crystal & symmetry & theory & volume [Å³ per atom] & measured \\
\hline
A-site-ordered perovskite CaCu$_3$Fe$_4$O$_{12}$ & Im-3, No. 204 & r2SCAN+U & 9.9 & - \\
Mn3AlAs3 & C2221 & r²SCAN & 21.1 & - \\
Ba$_3$Cs$_{23}$F$_{48}$GdNi$_4$ & P1, No. 1 & r2SCAN+U & 22.7 & - \\
CoTcTh & Imma, No. 74 & r²SCAN & 18.1 & - \\
Ti2TaB6 & P6/mmm & r²SCAN & 8.7 & - \\
MoSi & Pm-3m, No. 221 & r²SCAN & 13.9 & - \\
MoOTa & P2$_1$/c, No. 14 & r²SCAN & 14.4 & - \\
Se$_5$SnWZn & P1, No. 1 & r2SCAN+rVV10 & 23.9 & - \\
Ga$_2$Sr$_2$Te$_5$ & Pbca, No. 61 & r²SCAN & 35.7 & - \\
Co$_3$Ga$_2$ & P4/mmm, No. 123 & r2SCAN+rVV10 & 11.5 & - \\
Co$_2$Te$_3$ & C2/m, No. 12 & r2SCAN+rVV10 & 20.6 & - \\
sillimanite (Al$_2$O$_5$Si) & - & SCAN & 10.3 & volume = 10.37 Å³/atom (diffraction) \\
CaS (calcium sulphide) & P6$_3$/mmc, No. 194 & r²SCAN & 23.3 & CaS (Fm-3m): volume = 23.03 Å³/atom (diffraction) \\
CPd$_2$ & P-31m, No. 162 & r²SCAN & 13.3 & - \\
Hg2ZnO3 & P21/c & r2SCAN+rVV10 & 14.0 & - \\
L10-ordered IrMn & - & r²SCAN & 13.6 & volume = 13.53 Å³/atom (diffraction) \\
BiO$_4$Tl & Pmc2$_1$, No. 26 & r²SCAN & 14.7 & - \\
InN$_3$W & P1, No. 1 & r²SCAN & 19.7 & - \\
Na2CoSn5 & C2 & PBEsol & 25.0 & - \\
La2Mn3ZnGe4 & P-4m2 & r²SCAN & 19.7 & - \\
Fr3KPt2BiSb3 & P21/m & r2SCAN+rVV10 & 38.3 & - \\
TaMoSe4 & P-1 & r2SCAN+rVV10 & 22.2 & - \\
DyVO4 & Cmc21 & r²SCAN & 11.4 & DyVO4 (I41/amd): volume = 13.42 Å³/atom (diffraction) \\
CFGaO$_3$ & Pnma, No. 62 & r2SCAN+rVV10 & 10.9 & - \\
CoMo$_3$P$_4$ & Pnnm, No. 58 & r2SCAN+rVV10 & 14.1 & - \\
B2 IrSc & - & r²SCAN & 16.6 & volume = 16.48 Å³/atom (diffraction) \\